HfGeS (P4/nmm, tetragonal) | r²SCAN | volume 17.4 Å3/atom; vs measured: volume = 17.25 Å³/atom (diffraction)
WSeS (P-6m2) | r²SCAN and r²SCAN+rVV10 | electronic dielectric constant 11.3 | ε_0 − ε_∞ 0.08 | RI 3.36 | optical birefringence 1.305 | reflectance R (hν < E_g) 0.293 | optical polarizability 10.7 Å³ per formula unit
CuInAl4Se8 (C2, monoclinic), at T = 600 K | r²SCAN | intragranular κ_lat along the a axis (grain size 100 nm) 1.5 W/(m·K) | lattice contribution to the thermal conductivity along b within one grain of size 100 nm 1.6 W/(m·K) | c-axis lattice thermal conductivity of a single 100 nm grain 1.5 W/(m·K)
CaScAlSiO6 (P2_1/c, monoclinic) | r²SCAN | root-mean-square displacement of calcium atoms along a at 298 K 0.082 Å | rms vibrational amplitude of Ca in the b direction at 298 K 0.076 Å | rms displacement of Ca along c at 298 K 0.089 Å | root-mean-square displacement of scandium atoms along a at 298 K 0.063 Å | rms vibrational amplitude of Sc in the b direction at 298 K 0.064 Å | rms displacement of Sc along c at 298 K 0.067 Å